Crystal & Symmetry & Method & Volume [Å³ per atom] & measured \\
\hline
PtAsS & P2$_{1}$3, #198 & r2SCAN & 17.9 & - \\
Zr2In3 & P4/m & r2SCAN & 22.2 & - \\
CaYPdAg & F$\bar{4}$3m, #216 & r2SCAN & 22.6 & - \\
AgAu$_{2}$Zn$_{6}$ & C2/m, #12 & r2SCAN & 15.2 & - \\
Tl$_{2}$MnSiS$_{4}$ & C2/c, #15 & r2SCAN+rVV10 & 25.0 & - \\
La$_{2}$InN & Cmcm, #63 & r2SCAN & 24.4 & - \\
CoPO$_{4}$ & Pna2$_{1}$, #33 & r2SCAN+U & 16.2 & - \\
ScAgAu$_{2}$Al$_{2}$ & P$\bar{3}$m1, #164 & r2SCAN & 17.4 & - \\
Ca$_{2}$ScZrBi$_{4}$ & P2/m, #10 & r2SCAN+rVV10 & 29.8 & - \\
Li3PuN3 & I4/mmm, #139 & r2SCAN & 11.5 & - \\
Ag6IrCl12 & R-3, #148 & r2SCAN+rVV10 & 22.4 & - \\
Ba$_{2}$B$_{10}$O$_{17}$ & P$\bar{1}$, #2 & r2SCAN & 10.8 & volume 10.64 Å³/atom (296 K, diffraction) \\
Y$_{3}$Ni$_{4}$Ga$_{2}$ & C2/m, #12 & r2SCAN & 17.6 & - \\
Ba2Cu2PaSe5 & C2/m & r2SCAN+rVV10 & 26.0 & - \\
SrCaAg & Cmcm, #63 & r2SCAN & 34.1 & - \\
MnSb$_{4}$SeS$_{6}$ & C2/m, #12 & r2SCAN+rVV10 & 24.1 & - \\
MgCdBr$_{4}$ & R$\bar{3}$m, #166 & r2SCAN+rVV10 & 27.7 & - \\
HfTiSe$_{4}$ & P2/m, #10 & r2SCAN+rVV10 & 23.7 & - \\
ZrVSn & P4/nmm, #129 & r2SCAN & 20.0 & - \\
Th3Tl5 & Cmcm & r2SCAN & 28.5 & - \\
CoMnTe$_{6}$ & R$\bar{3}$, #148 & r2SCAN & 26.3 & - \\
BaCu$_{4}$Sb$_{2}$ & R$\bar{3}$m, #166 & r2SCAN & 20.5 & - \\
NaCeIrH$_{6}$ & F$\bar{4}$3m, #216 & r2SCAN & 10.9 & - \\
Hf$_{2}$Ru$_{3}$Si$_{4}$ & C2/c, #15 & r2SCAN & 14.6 & - \\